First-principles data

Within r2SCAN, Ba3Au4In2 (C2/m) (-1.6% uniaxial strain along [010]) is found to have a volume of 29.5 Å³ per atom.

Within r2SCAN+rVV10, VPtS4 (P2/m) is found to have a volume of 18.4 Å³ per atom.

Within r2SCAN+D4, triclinic C10H24Cu2N4O8 (P-1, no. 2) (at 0.5 GPa) (remark: not the ground state) is found to have a volume of 8.1 Å³ per atom. When C10H24Cu2N4O8 (P-1) at ambient pressure is measured, the volume is 8.57 Å³/atom (123 K, diffraction).

tetragonal TaSbRh6 (P4/mmm, no. 123) (-2.4% uniaxial strain along [110]) was studied in PBEsol, where its volume equals 14.4 Å³ per atom.

orthorhombic AgAu3Bi4O8 (Imm2, no. 44) was studied in PBEsol, where its volume equals 17.6 Å³ per atom.

monoclinic NbMoWSSe5 (Cm, no. 8) (+2.4% biaxial strain in the (001) plane) was studied in rev-vdW-DF2, where its volume equals 21.1 Å³ per atom.

Within r2SCAN+D3(BJ), tetragonal CSe2 (P42/mnm, no. 136) (at 2 GPa, started as P42/mnm) is found to have a volume of 25.2 Å³ per atom.

CO2 (Pa-3) was studied in r2SCAN+D3(BJ), where its volume equals 13.5 Å³ per atom. Measurements on CO2 (Pa-3) find a volume of 14.82 Å³/atom (150 K, diffraction).